First-principles data

formula  space group  method  remark  cell volume per atom [Å^3/atom]  expt.
Mg10Si3O14(OH)4  Pnn2, No. 34  BEEF-vdW  -  9.3  volume 8.94 Å³/atom (diffraction)
fluorite-type LuH2  -  vdW-DF-cx  -  10.2  volume 10.62 Å³/atom (diffraction)
hexagonal Laves phase ScFe2  P63/mmc, No. 194  PET-OMat (a learned potential that was trained on PBE), at its own relaxed structure and not DFT's  -  14.1  ScFe2 (Fd-3m): volume 14.53 Å³/atom (diffraction)
FeSi2  Cmce  revTPSS  -  12.1  volume 12.54 Å³/atom (diffraction)
GdIn3  Pm-3m, No. 221  r2SCAN+rVV10  -  24.4  -
Nb2AlC MAX phase  P63/mmc  r2SCAN+rVV10  -  14.5  -
tetragonal LaOCl  -  vdW-DF-cx  -  19.0  volume 19.46 Å³/atom (diffraction)
chiral clathrate Ba6Ge25  -  DFT-LDA  -  23.8  -
tolbachite (CuCl2)  -  r2SCAN+D4  -  21.6  volume 21.92 Å³/atom (diffraction)
AgBiP2S6  P-1, No. 2  r²SCAN  it relaxed far from the starting structure  23.1  volume 21.67 Å³/atom (293 K, diffraction)
cubic NbN  -  HSEsol  -  10.3  volume 10.52 Å³/atom (diffraction)
Na2O2  P-62m  r2SCAN+rVV10  -  12.0  volume 12.48 Å³/atom (diffraction)
fcc Cu  -  PBE+D3  -  11.3  volume 11.79 Å³/atom (293 K, diffraction)
monoclinic KClO3  P21/m, No. 11  GGA-PBEsol  -  17.4  volume 17.05 Å³/atom (diffraction)
RhSi  P21/c, No. 14  optB86b-vdW  -  13.3  volume 13.04 Å³/atom (diffraction)
orthorhombic Ba2SiO4  Pnma  HSE  -  16.0  volume 15.84 Å³/atom (diffraction)
Ba2In2Se5  Pbca, No. 61  PBE+D3  -  30.4  volume 30.57 Å³/atom (diffraction)
LaCuOTe  P4/nmm, No. 129  r2SCAN+rVV10  -  20.1  -
TiFe  Pm-3m, No. 221  PBE0  -  14.5  volume 13.18 Å³/atom (diffraction)
goslarite (ZnSO4·7H2O)  -  revTPSS  -  9.2  -
NbRh3  Pm-3m, No. 221  GGA-PBE  -  14.7  volume 14.43 Å³/atom (diffraction)
sursassite Mn2Al3Si3O11(OH)3  -  DFT-LDA  -  8.7  volume 9.33 Å³/atom (diffraction)
CsSmGeSe4  P212121, No. 19  HSE06+D3  -  29.7  volume 31.04 Å³/atom (298 K, diffraction)
antifluorite Li2Se  Fm-3m  MS2  -  17.5  volume 18.05 Å³/atom (diffraction)
rock salt KH  -  revTPSS  -  22.7  volume 23.15 Å³/atom (diffraction)
YInO3  P63cm, No. 185  DFT-LDA  -  13.5  volume 13.86 Å³/atom (diffraction)
Co2MnGe  Fm-3m  AM05  -  11.2  -
pyrite-type MnTe2  -  PET-OMat (a learned potential that was trained on PBE), at its own relaxed structure and not DFT's  -  21.4  volume 27.89 Å³/atom (diffraction)
GdSi  Pnma, No. 62  PBE0  -  22.2  volume 22.12 Å³/atom (diffraction)
Pt2B  P63/mmc, No. 194  B3LYP  -  13.3  -
Cu2ZnGeSe4  I-4, No. 82  BLYP  -  24.1  Cu2ZnGeSe4 (I-42m): volume 21.73 Å³/atom (diffraction)
Ru2Ge3  P-4c2, No. 116  r2SCANh  -  15.1  volume 14.76 Å³/atom (diffraction)